With HSE06@PBE, we obtain for GeZr$_2$O$_6$ (space group C2, No. 5) a calculated band gap of 6.2 eV. With GGA-PBE, we obtain for Mg$_{14}$SiBi (space group Amm2, No. 38) (under biaxial strain of -1.5% in the (001) plane) a density of states within about 0.4 eV of the Fermi level of 0.414 states/eV per atom, an energy relative to the unstrained cell of 2.381 meV/atom and a mean in-plane stress, positive in tension of -0.890 GPa. Calculations on NbWMo$_2$Se$_8$ (space group Imm2, No. 44) (under biaxial strain of -0.75% in the (010) plane) with PBE+D3(BJ) yield an energy relative to the unstrained cell of 1.682 meV/atom and a mean in-plane stress, positive in tension of -1.690 GPa. With GGA-PBEsol, we obtain for Suzuki-type Na$_6$MnCl$_8$ ([110] axis strained uniaxially by -1.5%) a volume of 23 Å³/atom. Experimentally, unstrained Na6MnCl8 (Fm-3m) has a volume of 23.59 Å³/atom (diffraction). Calculations on In4GaP2Sb3 (space group R3m) (+1.6% uniaxial strain along [0001]) with GGA-PBE yield a lattice constant a of 4.427 Å, a lattice constant c of 55.32 Å, a density of 5.074 g/cm³, a mean distance to the nearest neighbour of 2.665 Å, a shortest distance from Ga to its first shell of neighbours of 2.403 Å and a longest distance from Ga to its first shell of neighbours of 2.403 Å. With GGA-PBE, we obtain for hcp yttrium a density of states within about 0.2 eV of the Fermi level of 1.990 states/eV per atom and a mean Fermi velocity of 2.569 10⁵ m/s. With GGA-PBEsol, we obtain for ordered Mg$_{0.5}$Cd$_{0.25}$Zn$_{0.25}$O (space group P4/mmm, No. 123) (under biaxial strain of -1% in the (110) plane) an energy relative to the unstrained cell of 2.187 meV/atom and a mean in-plane stress, positive in tension of -3.060 GPa. Calculations on LaYO3 (space group P3m1) with revPBE yield a calculated band gap of 4.1 eV. Calculations on titanium monoxide (TiO) (space group P6$_3$/mmc, No. 194) with RPBE (remark: doubtful: it includes the strain energy of another functional's geometry) yield an energy relative to the C2/m structure of 117.9 meV/atom. Calculations on 2H-tungsten diselenide (space group P6$_3$/mmc, No. 194) ([0001] axis strained uniaxially by -1.5%) with MS2 yield a calculated smallest direct gap of 1.563 eV. In the lab, unstrained WSe2 (2H, P63/mmc) shows a smallest direct gap of 1.73 eV. Calculations on Nb$_3$AlC$_2$ (space group P6$_3$/mmc, No. 194) with GGA-PBEsol yield a density of 6.926 g/cm³, a mean distance to the nearest neighbour of 2.287 Å, a lattice constant a of 3.095 Å, a lattice constant c of 19.05 Å and a mean distance from the Nb site to its first shell of neighbours of 2.190 Å. Calculations on LaAuAl$_3$ (space group I4mm, No. 107) (at p = 6 GPa) with GGA-PBEsol yield a lattice constant a of 4.249 Å, a lattice constant c of 10.69 Å, a density of 7.172 g/cm³, a mean distance to the nearest neighbour of 2.613 Å, a shortest distance from La to its first shell of neighbours of 3.165 Å and a longest distance from La to its first shell of neighbours of 3.896 Å. Measurements on LaAuAl3 (I4mm) at ambient pressure find a = 4.366 Å (295 K). Calculations on MnFe$_6$Pt$_2$Co (space group P4mm, No. 99) with PET-OMat-S (machine-learned potential) yield a formation energy of -0.1 eV/atom. With LAK, we obtain for SrMgS$_2$ (space group R$\bar{3}$m, No. 166) ([11$\bar{2}$0] axis strained uniaxially by +1%) an energy relative to the unstrained cell of 0.476 meV/atom and a uniaxial stress, positive in tension of 0.749 GPa. Calculations on Ca2ScNbO6 (space group P4/mmm) (at 4.5 GPa) with GGA-PBEsol yield a change in volume of -2.526 %. With WC, we obtain for InGa3P4 (space group R3m) a calculated band gap of 1.0 eV. Calculations on tapiolite-(Mn) (manganese tantalate) with PET-OMat-S (machine-learned potential) yield a volume of 12 Å³/atom. As measured, MnTa2O6 (Pbcn) has a volume of 11.71 Å³/atom (diffraction). With GGA-PBEsol, we obtain for Cd$_2$ZnSe$_3$ (space group P3m1, No. 156) (under biaxial strain of -1.5% in the (11$\bar{2}$0) plane) a hole mass (harmonic mean over directions) of 0.194 m_e, an energy relative to the unstrained cell of 3.137 meV/atom and a mean in-plane stress, positive in tension of -1.163 GPa. With GGA-PBE, we obtain for lithium zirconium nitride (Li$_2$ZrN$_2$) (space group P$\bar{3}$m1, No. 164) a volume of 10 Å³/atom. With TPSS, we obtain for ordered Ga$_{0.5}$Al$_{0.5}$Sb$_{0.25}$P$_{0.25}$As$_{0.5}$ (space group Aem2, No. 39) an electron effective mass of 0.15 m_e. With GGA-PBEsol, we obtain for ordered Ba$_{0.5}$Sr$_{0.5}$ZrO$_3$ (space group Pmm2, No. 25) a lowest optical phonon at the zone centre (negative if imaginary) of 51.18 cm⁻¹, a mean electronic relative permittivity of 4.760 and a long-wavelength refractive index (mean over directions) of 2.182. Calculations on CuSnO$_2$ (space group P4mm, No. 99) ([100] axis strained uniaxially by -1%) with PBE+D3(BJ) yield a lattice constant c of 4.064 Å, a density of 5.914 g/cm³, a mean distance to the nearest neighbour of 2.027 Å, a shortest distance from O to its first shell of neighbours of 1.944 Å, a longest distance from O to its first shell of neighbours of 1.967 Å and a mean transverse strain of 0.456 %. With LDA, we obtain for In4Sb3P (space group P-43m) a formation energy of -0.1 eV/atom. With LDA, we obtain for L10 NiFe (space group P4/mmm, No. 123) ([100] axis strained uniaxially by +0.5%) a magnetic moment of 1.5 μB/atom. In the lab, unstrained NiFe (alloy, Fm-3m) shows a saturation moment per atom of 1.64 μB (magnetic induction).